Simulation summary

At the PBEsol level, LuScB2O6 (R-3, no. 148) (on the lattice of LuAlB2O6) (remark: without LO-TO splitting) shows a highest Γ-point phonon frequency of 1333 1/cm.
According to r²SCAN, Cu3AsS4 (P-43m) (-2% uniaxial strain along [110]) has a volumetric mass density of 4.530 g/cm³, a mean distance to the closest neighbouring atom of 2.265 Å, a min. As–1NN distance of 2.284 Å, a d_max from As to its first coordination shell of 2.302 Å and an average strain perpendicular to the loading direction of 0.644 %. As measured, unstrained Cu3AsS4 (enargite, Pmn21) has a density of 4.5 g/cm³.
According to r²SCAN, 6H-SiC (P63mc) (+0.5% biaxial strain in the (10-10) plane) has a computed band-gap energy of 2.31 eV. Experimentally, unstrained SiC (6H, P63mc) has a band gap of 2.9 eV (298 K).
According to HSE06, the copper zinc germanide CuZn2Ge (P6_3/mmc, no. 194) (on the lattice of IrZn2Ge) has a computed band-gap energy of 0.00 eV.
According to HSE06, NiSiGe (F-43m, no. 216) has a computed band-gap energy of 0.00 eV.
At the r²SCAN level, the magnesium beryllium sulfide Mg2BeS3 (Cc, no. 9) shows a formation energy per atom of -1.48 eV atom⁻¹.
According to HSE06, ZnBe4Se2Te3 (I-4m2) has a computed band-gap energy of 2.44 eV.
According to LDA, the magnesium mercury zinc sulfide MgHgZnS3 (Imm2, no. 44) (remark: doubtful) has an ε∞ (isotropic average) of 6.551 and an orientationally averaged refractive index in the long-wavelength limit of 2.559.
According to WC, K2NaSbS2Se2 (Fmm2, no. 42) (remark: doubtful: it includes the strain energy of another functional's geometry) has an energy relative to the composition-weighted average of Na3SbS2Se2 and K3SbS2Se2 in their Fmm2 forms of -1.050 meV/atom.
At the CHGNet 0.3.0 (machine-learned potential) level, GeC (P-6m2) (-2% biaxial strain in the (0001) plane) shows a cell volume per atom of 12.4 Å3/atom.
According to HSE06, BaCu2S2 (I41/amd) has a computed minimum vertical band gap of 2.712 eV. Experiment gives BaCu2S2 (α, Pnma) a band gap of 2.3 eV.
According to r²SCAN, In5Ga2As3Bi4 (R3m, no. 160) has a cell volume per atom of 32.3 Å3/atom.
According to PET-OMat-S (machine-learned potential), PdAuNiIn (Pmmm) has a bulk modulus B0 of 139 GPa.
According to LDA, AlGa2NAs2 (Imm2, no. 44) (+1.5% uniaxial strain along [100]) has a cell volume per atom of 17.8 Å3/atom.
According to LDA, PbSe2 (I4/mcm) (at 1 GPa) (remark: without LO-TO splitting) has a highest Γ-point phonon frequency of 262 1/cm.
At the PET-OMat-S (machine-learned potential) level, the Rh-Sn-Pb compound Rh2Sn3Pb (Fmm2, no. 42) shows a bulk modulus B0 of 99 GPa.
At the MACE-MPA-0 (machine-learned potential) level, Hf4SbC2As (P-6m2, no. 187) shows a cell volume per atom of 16.6 Å3/atom.
At the r²SCAN level, the indium gallium phosphide InGa2P3 (P3m1, no. 156) (+1.6% biaxial strain in the (0001) plane, other dimensions held) shows a strain energy Es of 6.527 meV/atom and a direction-averaged in-plane stress σip (positive for tension) of 2.922 GPa.
According to r2SCAN+D4, K2NiF4-type C2S (+1% biaxial strain in the (100) plane) has a static dielectric constant of 15.2.
According to SevenNet-l3i5 (machine-learned potential), MgLu2IrO6 (R-3) (on the lattice of MgLu2CoO6) has a lowest Γ-point phonon frequency excluding acoustic modes (imaginary reported as negative) of 82.60 1/cm.
According to r²SCAN, the lithium mercury phosphide Li4HgP2 (R-3m, no. 166) has a computed band-gap energy of 0.75 eV.
At the PBEsol level, Sn2GeSi7 (R3m) shows a lowest Γ-point phonon frequency excluding acoustic modes (imaginary reported as negative) of 44.89 1/cm, a κl,avg (300 K) of 35.36 W/(m K), a lattice thermal conductivity perpendicular to the c axis at 300 K of 42.93 W/(m K), a lattice contribution to the c-axis thermal conductivity at 300 K of 20.21 W/(m K) and an average lattice thermal conductivity of the isotopically pure crystal at 300 K of 40.29 W/(m K).
At the PBEsol level, Gd2BiO2 (I4/mmm) (+0.5% uniaxial strain along [001]) shows an average strain perpendicular to the loading direction of -0.097 %.
According to PET-OMat-S (machine-learned potential), the V-Ni compound V5Ni (P2/m, no. 10) has a bulk modulus B0 of 182 GPa.
At the PBEsol level, α-strontium metasilicate (remark: without LO-TO splitting) shows a highest Γ-point phonon frequency of 1122 1/cm.
At the PBEsol level, SrAg5Ga (I-4m2) shows a lowest Γ-point phonon frequency excluding acoustic modes (imaginary reported as negative) of 45.44 1/cm, a phonon-limited basal-plane resistivity at 300 K of 18.90 micro-ohm cm, a c-axis electron-phonon resistivity at 300 K of 22.74 micro-ohm cm, a λ of 0.410 and an electronic MFP λe (T = 300 K) of 8.750 nm.
According to r²SCAN, Cs2Ac2SeS3 (Pm, no. 6) has a static dielectric constant of 11.3.
According to BEEF-vdW, the tin iron iodide SnFe2I6 (C2/m, no. 12) has a net magnetization of 0.89 μB/atom.
At the HSE12 level, trirutile nickel tantalate shows a net magnetization of 0.22 μB/atom.
At the rigid-ion Morse (force field) level, NiZrO3 (R-3) shows a bulk modulus B0 of 162 GPa.
According to HSEsol, ordered Ga0.25Al0.75N (Amm2, no. 38) (-1.5% biaxial strain in the (001) plane, other dimensions held) has a computed minimum vertical band gap of 4.449 eV. In experiments on Ga0.25Al0.75N (alloy, wurtzite, P63mc), the band gap is 5.25 eV (film, 300 K, deep-UV photoluminescence).
According to SevenNet-0+D3(BJ) (machine-learned potential), Rb3Al2GaBi3H3 (R3, no. 146) (+2% uniaxial strain along [1-100]) (remark: without LO-TO splitting) has a highest Γ-point phonon frequency of 1581 1/cm.